Calculated properties

Ir4Pd5 (I4/mmm, No. 139) | r2SCAN | length of lattice vector a: 9.948 Å | c: 2.711 Å | volumetric mass density: 16.10 g/cm3 | average nearest-neighbor distance: 2.672 Å
La4SnSe3 (I4/mmm, No. 139), -2.25% [110] uniaxial strain | r2SCAN | length of lattice vector a: 6.215 Å | c: 12.49 Å | volumetric mass density: 6.276 g/cm3 | average nearest-neighbor distance: 3.096 Å | minimum first-shell coordination distance d_min of La: 3.078 Å | longest center-to-vertex distance in the La coordination polyhedron: 3.169 Å
C2I4O2Pt2 (C2/c, No. 15), pressure: 4 GPa | r²SCAN+D3(BJ) | length of lattice vector a: 9.938 Å | cell parameter along the b axis: 8.321 Å | c: 12.09 Å | volumetric mass density: 6.753 g/cm3 | average nearest-neighbor distance: 1.872 Å | minimum first-shell coordination distance d_min of I: 2.614 Å
Ag5PO4F2 (Amm2), -3% uniaxial strain along [100] | HSE06 | length of lattice vector a: 6.605 Å | cell parameter along the b axis: 9.335 Å | c: 5.671 Å | volumetric mass density: 6.386 g/cm3 | average nearest-neighbor distance: 1.988 Å | minimum first-shell coordination distance d_min of F: 2.316 Å
CoZn6Pd (P4/mmm, No. 123) | r2SCAN | length of lattice vector a: 3.763 Å | c: 7.457 Å | volumetric mass density: 8.769 g/cm3 | average nearest-neighbor distance: 2.604 Å | minimum first-shell coordination distance d_min of Zn: 2.585 Å | longest center-to-vertex distance in the Zn coordination polyhedron: 2.714 Å
HfZr3O8 (P-4m2, No. 115) | PBEsol | length of lattice vector a: 3.578 Å | c: 10.33 Å | volumetric mass density: 7.285 g/cm3 | average nearest-neighbor distance: 2.072 Å
Zn2TiO4 (P4322), +1.5% biaxial strain in the (001) plane | HSE06 | length of lattice vector a: 6.104 Å | c: 8.258 Å | volumetric mass density: 5.237 g/cm3 | average nearest-neighbor distance: 1.959 Å | minimum first-shell coordination distance d_min of Zn: 1.996 Å | longest center-to-vertex distance in the Zn coordination polyhedron: 2.189 Å [measured: unstrained Zn2TiO4 (P4322): a = 5.993, c = 8.427 Å (diffraction); unstrained Zn2TiO4 (spinel, Fd-3m): density = 5.12 g/cm³]
HfSnPtTe6 (P3m1, No. 156), pressure: 1.5 GPa | r²SCAN+D3(BJ) | length of lattice vector a: 4.024 Å | c: 18.10 Å | volumetric mass density: 8.226 g/cm3 | average nearest-neighbor distance: 2.827 Å | minimum first-shell coordination distance d_min of Pt: 2.682 Å | longest center-to-vertex distance in the Pt coordination polyhedron: 2.687 Å
FePtNi (Amm2) | PBEsol | length of lattice vector a: 3.718 Å | cell parameter along the b axis: 3.634 Å | c: 11.02 Å | volumetric mass density: 13.81 g/cm3 | average nearest-neighbor distance: 2.544 Å
Hf5Zr3Pt2Cu2 (Cm, No. 8), pressure: 1.5 GPa | r2SCAN | length of lattice vector a: 9.088 Å | cell parameter along the b axis: 9.097 Å | c: 5.968 Å | volumetric mass density: 12.25 g/cm3 | average nearest-neighbor distance: 2.829 Å | minimum first-shell coordination distance d_min of Cu: 2.817 Å
β′-MoO3, pressure: 3 GPa | r2SCAN | length of lattice vector a: 7.275 Å | cell parameter along the b axis: 7.287 Å | c: 10.24 Å | volumetric mass density: 4.809 g/cm3 | average nearest-neighbor distance: 1.756 Å | minimum first-shell coordination distance d_min of Mo: 1.736 Å [measured: MoO3 (P21/c): a = 7.425 Å (neutron powder diffraction, on the paper's own axes); MoO3 (Pnma) at ambient pressure: density = 4.696 g/cm³ (299 K)]
PtPd2Zn6 (C2/m) | r2SCAN | length of lattice vector a: 8.934 Å | cell parameter along the b axis: 3.871 Å | c: 7.996 Å | volumetric mass density: 10.54 g/cm3 | average nearest-neighbor distance: 2.573 Å | conventional unit-cell parameter β: 114.2 deg
ZrS (P4/nmm, No. 129) | PBEsol | length of lattice vector a: 3.580 Å | c: 5.404 Å | volumetric mass density: 5.913 g/cm3 | average nearest-neighbor distance: 2.592 Å | shortest interatomic distance involving Zr: 2.592 Å [measured: a = 3.55, c = 6.31 Å (tetragonal)]
InSc4N5 (I4/m), +1.5% biaxial strain in the (001) plane | r2SCAN | length of lattice vector a: 7.295 Å | c: 4.493 Å | volumetric mass density: 5.065 g/cm3 | average nearest-neighbor distance: 2.232 Å | minimum first-shell coordination distance d_min of In: 2.246 Å | longest center-to-vertex distance in the In coordination polyhedron: 2.385 Å
ZrPt6Al (P4/mmm, No. 123) | r2SCAN | length of lattice vector a: 3.972 Å | c: 7.860 Å | volumetric mass density: 17.25 g/cm3 | average nearest-neighbor distance: 2.771 Å
In2AlN3 (P3m1), +1% uniaxial strain along [0001] | r2SCAN | length of lattice vector a: 3.381 Å | c: 16.87 Å | volumetric mass density: 5.941 g/cm3 | average nearest-neighbor distance: 2.021 Å | minimum first-shell coordination distance d_min of N: 1.868 Å | longest center-to-vertex distance in the N coordination polyhedron: 2.201 Å